Computed values

Ta (Im-3m); r2SCAN; volume 18.1 Å³/atom [observed: volume = 18.01 Å³/atom (diffraction)]
NaKO₈I₂ (R3̄m); PBE0@PBE; calculated E_gap 5.07 eV
Fe₄LiNa₃S₈ (P1); PBE; E_f -0.72 eV atom⁻¹
GeSSe (P3m1); PBE+D3(BJ); E_f -0.24 eV atom⁻¹
NiLuP (F4̄3m); PBEsol; volume 16.2 Å³/atom
HgTe (P3221); r2SCAN; volume 32.8 Å³/atom [observed: HgTe (F-43m): volume = 34.01 Å³/atom (diffraction)]
GaAs, (001) in-plane biaxial strain of +1.5%; HSE06@PBE; calculated smallest direct gap 0.975 eV [observed: unstrained GaAs (cubic, F-43m): band gap = 1.4 eV (298 K)]
ZrHfBr₄Cl₄ (P2), [100] axis strained uniaxially by -1.5%; HSE06@PBE; calculated smallest direct gap 4.380 eV
RuSrO₃ (Imma); revPBE (remark: doubtful: it includes the strain energy of another functional's geometry); E_f -1.61 eV atom⁻¹
SnTiCa₂O₆ (Pmm2), under an applied pressure of 8 GPa; PBEsol (remark: doubtful); directionally averaged hole effective mass (harmonic mean) 1.764 m₀
LaPb2TaO6 (C2/m), +1.5% biaxial strain in the (001) plane; PBEsol; CBM effective mass 0.35 m₀
SnCu₃ (P6₃/mmc), ε = +3% along [11̄00], all other strain components zero; MACE-MPA-0 (machine-learned potential); E_strained − E_unstrained 5.014 meV atom⁻¹; σ_uniaxial (tensile > 0) 3.450 GPa
NbSiC2 (P3m1); PET-OMat-S (machine-learned potential); E_f 0.03 eV atom⁻¹
Zn₄SSe₂Te (Cm); PBEsol; CBM effective mass 0.10 m₀
GaS, two-dimensional structure, same cell size and shape as GaSe; HSE06@PBE; IP 6.55 eV
NiPt₂Co (P3m1); PET-OMat-S (machine-learned potential); elastic constant C44 39.91 GPa; Poisson's ratio from the Hill-averaged bulk and shear moduli 0.354; longitudinal sound velocity vl (polycrystalline) 4.446 km/s; polycrystalline transverse sound velocity 2.115 km/s; elastic Debye temperature θD 296.8 K
InB₇N₈ (Amm2), under an applied pressure of 2 GPa; rev-vdW-DF2; a-axis lattice constant 2.591 Å; unit-cell parameter b 12.27 Å; c lattice constant 9.359 Å; ρ 3.378 g/cc; average nearest-neighbor distance 1.479 Å; d_min(N–first shell) 1.346 Å
ZrSiO₄ (F4̄3m), (110) in-plane biaxial strain of -0.5%; PBEsol (remark: without LO-TO splitting); highest Γ-point phonon frequency 1050 1/cm [observed: unstrained ZrSiO4 (zircon, tetragonal, I41/amd): highest zone-centre phonon = 1008 cm⁻¹ (Raman spectroscopy)]
CsNC (Amm2); r2SCAN; CBM effective mass 0.69 m₀
LaTaCl8 (P2); PBE+D3(BJ); ⟨dNN⟩ (La site, 6-fold coordination) 2.836 Å
Al₅NiCo₄ (P4/m), -3.6% (001) biaxial strain, out-of-plane dimension fixed; TPSS; magnetization M 0.11 μB per atom
Al₃Sc₅N₈ (R3̄m); PBE0; calculated smallest direct gap 3.431 eV
CoO (R3m), -3% biaxial strain in the (0001) plane, other dimensions held; PBEsol; average nearest-neighbor distance 1.841 Å
AlLiH₄ (P4̄3m), (110) in-plane biaxial strain of -0.75%; PBEsol; lowest zone-center optical phonon frequency (negative if imaginary) 238.3 1/cm; average ε∞ 3.400
Ta₂O₅ (Pmmn), (100) in-plane biaxial strain of +1%; PET-MAD-S 1.6 (machine-learned potential); volume 14.0 Å³/atom [observed: unstrained Ta2O5 (Pmmm): volume = 12.73 Å³/atom (diffraction)]
LiSb₂ (Cmcm), (100) in-plane biaxial strain of +1.5%; PET-OMat-S (machine-learned potential); E_strained − E_unstrained 2.299 meV atom⁻¹; mean in-plane stress (negative in compression) 0.960 GPa
RuScGe (P6̄2m), -3.6% (0001) biaxial strain, out-of-plane dimension fixed; PBE; calculated E_gap 0.00 eV
VSe (Fm-3m), started as R-3m; PBEsol (remark: not the ground state); volume 17.7 Å³/atom [observed: VSe (P63/mmc): volume = 16.59 Å³/atom (diffraction)]
PbCdSe2 (P3m1); PBE; calculated smallest direct gap 1.493 eV
Mg₃PAs (Cmme); PBEsol; a-axis lattice constant 8.465 Å; unit-cell parameter b 8.704 Å; c lattice constant 6.069 Å; ρ 2.656 g/cc; average nearest-neighbor distance 2.605 Å; d_min(Mg–first shell) 2.584 Å
tetragonal WSi₂ (I4/mmm), (100) in-plane biaxial strain of -2.25%; LDA+SOC; DOS within ~0.2 eV of EF 0.097 states/eV per atom
Pt₂NI (P4̄m2); PBEsol (remark: doubtful); c lattice constant 6.536 Å